How well do first-principles methods describe SrFe2As2 (Fmmm)?

Volume
- calculated, LDA: 16.9 Å³/atom
- calculated, PBEsol: 17.36 Å³/atom
- lab: 18.92 Å³/atom (diffraction)